Simulation summary

We ran PBE+D3 on orthorhombic perovskite MgGeO3 and found that its volume is 10 A^3/atom. Measurements on MgGeO3 (C2/c) find a volume of 10.88 Å³/atom (293 K, diffraction).

We ran GGA-PBEsol on half-Heusler ErNiSb (-1.5% isotropic strain within the (001) plane) and found that its volume is 20 A^3/atom. Measurements on unstrained ErNiSb (F-43m) find a volume of 20.55 Å³/atom (diffraction).

When PbMgSSe (R3m, No. 160) is calculated with WC, the volume is 30 A^3/atom.

When ThSbTe (P4/nmm, No. 129) (+1.5% isotropic strain within the (001) plane) is calculated with r²SCAN, the volume is 31 A^3/atom.